Calculated properties

1. monoclinic Sc4BiTe2Se in P2/m, no. 10, tungsten substitutional on bismuth, 1 in 4: r2SCAN+SOC density of states within about 0.4 eV of the Fermi energy 0.573 states/eV per atom
2. rhombohedral YInSe3 (yttrium indium selenide) in R3m, no. 160, iodine substitutional on selenium (next to 1 In), 1 in 21: MACE-MPA-0+D3(BJ) (machine-learned potential) energy of substitution -0.37 eV
3. Ba8Rh3Ag in R-3m, neutral Ba vacancy (next to 1 Ag and 2 Rh), 24-atom cell: optB88-vdW density of states within about 0.4 eV of the Fermi energy 0.686 states/eV per atom
4. Ba2Au6Ge3 in P-62m: PET-OMAD-S (machine-learned potential) polycrystalline shear modulus in the Voigt-Reuss-Hill approximation 9.81 GPa, polycrystalline Young's modulus (Hill) 28.22 GPa, C11 122.8 GPa, C12 67.49 GPa, C13 51.93 GPa, C33 108.1 GPa
5. Ti2Pt2In, (100) film, about 7 Å thick (on the ordered crystal's own axes): r2SCAN density of states within about 0.2 eV of the Fermi energy 0.939 states/eV per atom
6. monoclinic AgS2 (silver sulfide) in P2/c, no. 13, neutral silver vacancy (site 1 of 2), 24-atom cell, Ag-rich: PBEsol formation energy E_f 1.36 eV
7. α-germanium(IV) nitride, niobium substitutional on germanium (site 2 of 2), 1 in 12: HSE06 theoretical maximum bandgap in the neighbourhood of the Fermi energy 2.199 eV, theoretical gap between the highest occupied and lowest unoccupied levels 1.028 eV, net spin magnetic moment per cell 1 Bohr magnetons, maximum site-projected spin moment 0.490 Bohr magnetons
8. hexagonal Ca-Ru-Ga compound Ca2RuGa3 in P6_3/mmc, no. 194: PBEsol softest optical mode frequency at q = 0 (negative if unstable) 93.60 cm^-1
9. chalcopyrite magnesium silicon phosphide: TM theoretical maximum bandgap in the neighbourhood of the Fermi energy 1.335 eV, theoretical gap between the highest occupied and lowest unoccupied levels 1.335 eV [measured: band gap 2.34 eV (chalcopyrite, UV-vis-NIR transmittance)]
10. monoclinic Ti-Al compound TiAl6 in C2/m, no. 12, (100) facet, 4.7 Å film: WC (remark: doubtful) density of states within about 0.2 eV of the Fermi energy 0.607 states/eV per atom
11. orthorhombic SnSi4C in Imm2, no. 44, (100) facet, 7.1 Å film: LDA WF 5.03 eV
12. trigonal HfPt2S3Se3 in P3m1, no. 156, tellurium substitutional on selenium (site 2 of 3), 1 in 12: HSEsol theoretical maximum bandgap in the neighbourhood of the Fermi energy 0.479 eV, theoretical gap between the highest occupied and lowest unoccupied levels 0.479 eV
13. Mg5Zn4 in I4/mmm, (100) surface, 8.7 Å film: r2SCAN ⟨dNN⟩ 2.719 Å, slab thickness d between the centres of the outermost atoms 7.777 Å, shortest interatomic distance 2.577 Å
14. rhombohedral AgCuF6 (silver copper fluoride) in R-3, no. 148, (10-10) facet, 6.1 Å film: HISS theoretical bandgap 2.17 eV
15. tetragonal Rh2CuSi (rhodium copper silicide) in P4/mmm, no. 123, neutral silicon antisite on the copper site, 32-atom cell: r2SCAN+SOC density of states within about 0.4 eV of the Fermi energy 0.313 states/eV per atom
16. Mg4Zn3 in P6/mmm, In substituting for Mg (14-fold site), 1 in 24: HSE03 density of states within about 0.4 eV of the Fermi energy 0.287 states/eV per atom